Q: What does vdW-DF-cx give for YSn2 (space group Cmcm, #63)?
A: The V/N is 25 Å^3/atom.

Q: What does r2SCAN give for ZrCuZn2(331) surface (space group Fm-3m, #225)?
A: The electron work function is 4.3 eV.

Task: estimate the r²SCAN+rVV10 result for BiTe (space group Fm-3m).
Answer: second-largest principal plasma energy ħω_p as a fraction of the largest 1, flat-surface solar absorptance 10 %, visible light transmittance of a film 10 nm thick 33 %, Q_LSP (−ε′/ε″) at 633 nm 3.37, 633 nm reflectivity 88 % and 633 nm reflectivity contrast between light polarizations 0 points

Task: estimate the G0W0@r²SCAN result for Cd2Sc3SbS8 (space group R-3m, #166) (start: r²SCAN, carriers: holes).
Answer: minimum directional hole effective mass (G₀W₀) 0.26 mₑ, G0W0 hole effective mass along the heaviest direction 2.75 mₑ, assured hole density-of-states effective mass (G0W0) 2.61 mₑ, p-type Fermi surface complexity factor N_v*K* from G0W0 9.2 and assured G₀W₀ valence-band complexity factor 8.4

Task: estimate the strained cells' stresses (r²SCAN+rVV10) result for Pt4SnGe3Te4 (space group R3, #146) (temperature: 300, bands: hse06, carriers: holes, doping: 19).
Answer: longitudinal elastic constant supplied to AMSET 217 GPa

Q: What does HSE06+D3 give for AgCd2GaS4 (space group Pmn21)?
A: The V/N is 23 Å^3/atom.
When it is measured, the volume is 23.30 Å³/atom (293 K, diffraction).

Task: estimate the Boltzmann equation in r²SCAN result for MgZnS2 (space group I-42d, #122) (temperature: 300).
Answer: isotropic average of the lattice thermal conductivity tensor at room temperature (Boltzmann transport, r2SCAN meta-GGA) 14.74 W m-1 K-1, smallest principal value of the lattice thermal conductivity tensor at room temperature calculated with the r²SCAN functional 14.4 W m-1 K-1, κ_ph anisotropy ratio (max/min, 300 K, r2SCAN-BTE) 1.07, mean relative phonon linewidth at room temperature (BTE, r2SCAN) 1.02 % and off-diagonal share of the lattice thermal conductivity at room temperature from r2SCAN Boltzmann transport 1.35 %

Q: What does r²SCAN+rVV10 give for Ba4PtSb2 (space group I-42d, #122)?
A: The modulus of rigidity (G) is 15 GPa and the Young's modulus of elasticity is 40 GPa.

Task: estimate the HSE06 result for calcium orthostannate (space group Pbam, #55).
Answer: heat of formation -2.5 eV/atom

Q: What does r2SCAN give for inverse spinel magnesium orthostannate (space group Imma, #74)?
A: The ρ is 4.76 g cm⁻³, the E_compound − E_competing phases is 10 meV/atom and the cohesive energy is 5.08 eV/atom.
In experiments on Mg2SnO4 (Fd-3m), the density is 4.74 g/cm³.

Q: What does r2SCAN give for Ti5NbC6(10-1) surface (space group C2/m, #12)?
A: The electron work function is 4.2 eV.

Task: estimate the r²SCAN+U result for Rb3CuO2 (space group P41212).
Answer: modulus of rigidity (G) 11 GPa and Young's modulus of elasticity 28 GPa

Q: What does r2SCAN give for ScZrNi4B4C2(111) surface (space group P4/mmm, #123) (spin-restricted)?
A: The surface energy σ is 2.0 J/m^2.

Task: estimate the r²SCANh result for barium aluminate (space group P-31m, #162).
Answer: heat of formation -3.3 eV/atom
Experiment gives BaAl2O4 (P63) a formation enthalpy of -557.88 kcal/mol (298 K).

Task: estimate the optB86b-vdW result for RuC2O2F2 (space group Cmce, #64).
Answer: ρ 2.88 g cm⁻³ and E_compound − E_competing phases 259 meV/atom

Task: estimate the Meep, on r²SCAN+U with the gap of VASP's G0W0@r²SCAN result for LaCuO3 (space group R-3c) (gap: G0W0, wavelength: 365, period: 100, width: 30, height: 150).
Answer: WGP extinction ratio at 365 nm 11.4 dB and wire-grid polarizer transmittance at 365 nm 57 %

Q: What does r2SCAN give for Re4Si7 (space group P-4c2)?
A: The V/N is 14 Å^3/atom.

Q: What does r²SCAN+U give for Mg2Cr3VO8 (space group R-3m, #166)?
A: The B_0 is 185 GPa.

Q: What does HSE06 give for MnGeO4 (space group Cmmm, #65)?
A: The calculated direct band gap is 2.68 eV, the calculated band gap in the presence of spin-orbit coupling is 2.35 eV, the ρ is 5.76 g cm⁻³ and the E_compound − E_competing phases is 1 meV/atom.

Q: What does r²SCAN+rVV10 give for ZrTiTe6 (space group Pm)?
A: The V/N is 28 Å^3/atom.

Q: What does r2SCAN give for LiBaAgSiTe4(110) surface (space group I-4, #82)?
A: The surface energy σ is 0.4 J/m^2.

Task: estimate the Boltzmann equation in r²SCAN+rVV10 result for WMoTe4 (space group P-6m2, #187) (temperature: 300) (remark: relaxed again to a c axis 7% shorter than its try's).
Answer: isotropic average of the lattice thermal conductivity tensor at room temperature (Boltzmann transport, r2SCAN meta-GGA) 17.58 W m-1 K-1, 300 K lattice thermal conductivity (LTC) in the lowest-κ direction from r2SCAN Boltzmann transport calculations 1.70 W m-1 K-1, κ_ph anisotropy ratio (max/min, 300 K, r2SCAN-BTE) 15.01, mean relative phonon linewidth at room temperature (BTE, r2SCAN) 0.40 % and off-diagonal share of the lattice thermal conductivity at room temperature from r2SCAN Boltzmann transport 0.00 %

Q: What does r²SCAN+rVV10 give for zirconium diselenide (space group Fd-3m, #227)?
A: The effective hole mass m_h* along the direction of largest mass is 0.52 mₑ, the energy separation between the highest and second-highest valence bands at the VBM k-point is 0.00 eV, the minimum splitting between the top two valence bands near the VBM is 0.00 eV and the depth of the highest opposite-spin valence state below the valence band maximum is 0.00 eV.

Task: estimate the r²SCAN+DMFT at 600 K with no U on the anions result for VWO4 (space group I41md, #109).
Answer: threshold energy hν for an absorption coefficient of 5 per μm (insulator, DMFT) 1.1 eV, solar-weighted absorptance of a 200 nm layer from dynamical mean-field theory 78 %, DMFT absorption coefficient at 633 nm 20.6 per μm and reflectivity at 633 nm (DMFT) 23 %

Q: What does r²SCAN+rVV10 give for Ta3SeS8(101) surface (space group P21/m, #11)?
A: The surface energy σ is 0.3 J/m^2.

Task: estimate the r2SCAN result for Pa2Sn5Ge (space group P4/mmm, #123).
Answer: B_0 87 GPa

Q: What does r²SCAN+rVV10 give for the (010) surface of Fe2RuTe3Se3 (space group Pmn21) (no spin)?
A: The surface energy σ is 1.4 J/m^2.

Task: estimate the HSE06 result for Si8Sb6As8Te9 (space group P312, #149).
Answer: calculated energy gap 0.9 eV

Task: estimate the r2SCAN result for Cu2Be7SnTe10 (space group P-421m, #113).
Answer: magnetic moment per atom 0.0 μB per atom

Q: What does r2SCAN give for L12 Ni3Ge?
A: The modulus of rigidity (G) is 99 GPa and the Young's modulus of elasticity is 256 GPa.

Q: What does r2SCAN give for Sc2ZrNb2Sn2H8 (space group P4/mmm, #123)?
A: The V/N is 12 Å^3/atom.

Task: estimate the r2SCAN result for DyGaSn(151) surface (space group Cmcm, #63).
Answer: surface energy σ 0.8 J/m^2